First-principles data

* KCdF3 (space group #204): DFT (PBE) volume per atom 17.2 Å^3/atom [expt.: KCdF3 (Pnma): volume = 16.13 Å³/atom (diffraction)]